Simulation summary

DFT (PBEsol) gives Ga2MoWO8F2 (P-4m2) (+1.6% uniaxial strain along [100]) a volume of 13.2 Å³ per atom. HSE06 hybrid DFT predicts that GaInAsSb (P3m1) has a calculated band gap of 0.00 eV. DFT (PBEsol) predicts that erbium dialuminide (P6/mmm, no. 191) has a largest spin moment on one atom of 2.492 μB. Measurements on ErAl2 (Fd-3m) find an ordered moment of 8.3 μB (for Er, give or take 0.3, at a low temperature, by neutron diffraction, on a powder). rMS-RPBEl predicts that V2Zn2C (R-3m) has an energy of formation of -0.27 eV per atom.